Calculated properties

According to vdW-DF-cx, Sc2RuSn (space group P4/mmm) (remark: doubtful: it includes the strain energy of another functional's geometry) has a heat of formation of -0.6 eV atom⁻¹.
According to r²SCAN+rVV10+SOC, rhombohedral nickel monotelluride (space group R3m) has a N(E) within ~0.2 eV of EF of 0.544 states/eV per atom.
At the r2SCAN meta-GGA level, Hg substituting for In (16-fold site) in In6Al7 (space group R-3m) (1 in 24) (remark: doubtful: the reference from which the result counts may be unsound) shows a substitution energy E_sub of 0.2 eV.
At the SevenNet-l3i5 (machine-learned potential) level, orthorhombic MoCoGe (molybdenum cobalt germanide) (space group Pnma) shows a bulk modulus B0 of 208 GPa.
According to HSE06 hybrid DFT, the (101) surface of FeIn2Se4 (space group I-42m) (10.3 Å film) has a theoretical energy gap of 1.6 eV.
At the HSE06 hybrid DFT level, Sn2Ge3SiN8 (space group Imm2) shows a theoretical max. energy gap near EF of 2.290 eV and a theoretical energy gap between occupied and unoccupied states of 2.290 eV.
According to DFT (PBEsol), a neutral indium antisite on the nickel site (InNi) (next to 8 In and 3 Ni) in trigonal Ni5AgIn9 intermetallic (space group P31m) (30-atom cell) has a N(E) within ~0.4 eV of EF of 0.280 states/eV per atom.
Experiment gives EuCuSb (P63/mmc) a = 4.512, c = 8.542 Å. According to DFT (PBEsol), hexagonal EuCuSb (europium copper antimonide) (space group P63/mmc) has an a of 4.424 Å and a c lattice constant of 8.211 Å.
According to PBEsol+D3, orthorhombic Tl2HgSe2 (thallium mercury selenide) (space group Pbam) (remark: doubtful: it includes the strain energy of another functional's geometry) has a heat of formation of -0.2 eV atom⁻¹.
Experiment gives undoped I (Cmce) a band gap of 1.3 eV. According to DFT-LDA, a neutral lattice vacancy (VI) (site 2 of 2) in orthorhombic elemental iodine (space group Cmcm) (32-atom cell) has a theoretical max. energy gap near EF of 1.022 eV and a theoretical energy gap between occupied and unoccupied states of 0.000 eV.
At the PET-OMat-S (machine-learned potential) level, tetragonal UCuAs2 (uranium copper arsenide) (space group P4/nmm) shows a mean atomic volume of 19 Å3/atom.
According to r2SCAN meta-GGA, CaCuIn (space group P-62m) has a heat of formation of -0.3 eV atom⁻¹.
According to DFT (PBEsol), substitutional selenium on the tellurium site (SeTe) (4-fold site) in triclinic ZrTiTe3 (zirconium titanium telluride) (space group P-1) (1 in 18) has a N(E) within ~0.4 eV of EF of 0.685 states/eV per atom.
At the DFT (PBEsol) level, rhombohedral BaNiCu2 intermetallic (space group R-3m) shows a mean atomic volume of 20 Å3/atom.
At the r2SCAN meta-GGA level, a (11-20) slab of rhombohedral CoPt3 intermetallic (space group R-3m) (5.4 Å film) shows a N(E) within ~0.2 eV of EF of 1.035 states/eV per atom, a degree of spin polarisation around EF of -32.92 % and a largest local magnetic moment (spin contribution) of 2.338 μB.
According to r2SCAN meta-GGA, substitutional lead on the ruthenium site (PbRu) in pyrochlore Ru2Lu2O7 (1 in 8) has an a of 10.12 Å, an average distance from the dopant site to its 6 nearest neighbors of 2.135 Å and a lattice volume change on a per-atom basis of 1.919 %.
At the r2SCAN meta-GGA level, the (110) surface of MgVO3 (space group Cmcm) (4.7 Å film) shows a magnetic moment per atom of 0.2 μB per atom.
At the r²SCAN+D4 level, a neutral indium vacancy (VIn) (site 1 of 5) in monoclinic ordered In0.625Ga0.125Al0.25As (space group Pm) (32-atom cell, from the pure elements) (remark: doubtful: it includes the strain energy of another functional's geometry) shows a formation energy E_f of 3.9 eV.
According to rVV10, a sheet of HfZr2S3Se3 (space group R3) (1 layer) has an electron band mass of 0.44 m_e.
At the r2SCAN meta-GGA level, substitutional gallium on the aluminum site (GaAl) in hexagonal Ti3Ir2NiAl3 intermetallic (space group P-62m) (1 in 9) shows a substitution energy E_sub of 0.1 eV.
According to r2SCAN meta-GGA, the (100) surface of TiRhCu2 (space group I4/mmm) (3.6 Å film) has a work function of 4.2 eV.
According to HSE06 hybrid DFT, substitutional silver on the palladium site (AgPd) in orthorhombic TaPd2 intermetallic (space group Immm) (1 in 18) has a substitution energy E_sub of 1.4 eV.
According to HSE06 hybrid DFT, substitutional sodium on the calcium site (NaCa) in antiperovskite TlCa3N (1 in 24) (remark: doubtful) has a N(E) within ~0.4 eV of EF of 0.522 states/eV per atom.
At the DFT (PBEsol) level, a neutral nitrogen vacancy (VN) (site 2 of 6) in orthorhombic ordered In0.125Ga0.25Al0.625N (space group Pmm2) (32-atom cell) (remark: doubtful) shows a net magnetic moment of the simulation cell (spin only) of 0.162 μB and a largest local magnetic moment (spin contribution) of 0.023 μB.
Experimentally, V3Ge (Pm-3n) has a band gap of 0 eV (a metal, no gap). According to r2SCAN meta-GGA, A15 V3Ge has a theoretical energy gap of 0.0 eV.
According to rVV10, a sheet of monoclinic ordered GaSe0.25S0.75 (space group C2/m) (1 layer) (remark: doubtful) has a hole eff. mass (directional harmonic avg.) of 3.070 m_e.
According to optPBE-vdW, monoclinic Ni3PdTiZr2P4 (space group Pm) has a N(E) within ~0.4 eV of EF of 0.404 states/eV per atom.
At the r2SCAN meta-GGA level, TaNb3P4 (space group Cm) (remark: doubtful: the average over energy may be far from the value at the Fermi level itself, and can even change the other way) shows a N(E) within ~0.4 eV of EF of 0.202 states/eV per atom.
At the r2SCAN meta-GGA level, monoclinic Co4PdPt2Mn2 intermetallic (space group C2/m) (remark: doubtful: it includes the strain energy of another functional's geometry) shows an enthalpy of mixing ΔH_mix from the C2/m end members Co4Pd3Mn2 and Co4Pt3Mn2 of -8.411 meV per atom.
At the DFT (PBEsol) level, orthorhombic ordered Mg0.4Cd0.6S0.2Te0.8 (space group Imm2) shows a hole eff. mass (directional harmonic avg.) of 0.450 m_e, an arithmetic mean of the Voigt and Reuss shear moduli of 13.61 GPa, a Hill-averaged Young's modulus of 36.85 GPa, a Poisson's ratio (Voigt–Reuss–Hill average) of 0.353 and a longitudinal sound speed in the polycrystalline material of 3.504 km s⁻¹.
At the BLYP level, a neutral iridium vacancy (VIr) (site 2 of 3) in tetragonal La2Ir4GaSi3 (lanthanum iridium gallium silicide) (space group P-4m2) (30-atom cell) shows a N(E) within ~0.4 eV of EF of 0.580 states/eV per atom.
At the HSE06 hybrid DFT level, tetragonal CaSc4Ni5 intermetallic (space group P4/mmm) shows a N(E) within ~0.2 eV of EF of 0.459 states/eV per atom.